Calculated properties

an AuSn5P4(100) slab (I4/mmm) (t_film = 3.9 Å) was studied in LDA (remark: doubtful), where its DOS within ~0.2 eV of EF equals 0.435 states/eV per atom. Within r2SCAN+rVV10, a neutral P-on-In antisite (site 1 of 3) in In7AlP8 (Fmm2) (32-atom cell) is found to have a net magnetic moment of the simulation cell (spin only) of 0.000 μB and a highest spin moment of any atom of 0.000 μB. Within LDA, a (100) film of HfTi2Al2 (about 7 Å thick (on the ordered crystal's own axes), with In for the outermost Al) is found to have a work function φ of 4.23 eV. Na2SnI3Cl (Amm2) was studied in HSE06, where its volume equals 36.7 Å³ per atom. Within HSE06, antimony on the tellurium site in a sheet of ZrTeS4 (1/6 substitution) is found to have a work function φ of 6.03 eV. When Ag3Sb (Pmm2) is measured, the formation enthalpy is 0.841 kJ/mol (298.15 K, solid-state galvanic cell). Within r2SCAN-L, Ag3Sb (P6_3/mmc) is found to have an E_f of 0.05 eV atom⁻¹. Lead on the indium site (site 1 of 2) in Y9In3O2 (P-3m1) (1/6 substitution) was studied in r²SCAN, where its substitution energy equals 0.17 eV. A neutral vacant palladium site (site 5 of 7) in Pd14ZnAs (Amm2) (supercell size: 32 atoms, reference: pure elements) was studied in PBEsol, where its formation enthalpy equals 1.43 eV. Within r2SCAN+SOC, La4Pt3Au (Pmm2) is found to have a DOS within ~0.4 eV of EF of 0.723 states/eV per atom. Within HSE06, a LaFeCN(100) slab (P4/nmm) (t_film = 5.4 Å) is found to have a total magnetic moment per atom of 0.61 μB/atom. a tantalum dihydride(111) slab (Fm-3m) (t_film = 5.2 Å) was studied in r²SCAN, where its slab thickness d between the centres of the outermost atoms equals 4.167 angstrom and its minimum interatomic distance equals 1.911 angstrom. Within r²SCAN, CsAgZrF6 (P312) (remark: doubtful) is found to have a unit-cell edge length c of 6.061 angstrom. Within r²SCAN, TaVMo (P4/nmm) is found to have a DOS within ~0.2 eV of EF of 1.045 states/eV per atom. Within r2SCAN+rVV10, the (110) surface of MgTiAuAg (F-43m) (4.6 Å film) is found to have a work function φ of 4.24 eV. A (10-10)-oriented slab of Ni6Zn2Ge (thickness: approx. 12 Å, indexing: ordered cell) was studied in PBEsol, where its work function φ equals 4.92 eV. Within r²SCAN, a ScPd7Ga2(100) slab (I4/mmm) (t_film = 6.0 Å) is found to have a DOS within ~0.2 eV of EF of 0.376 states/eV per atom.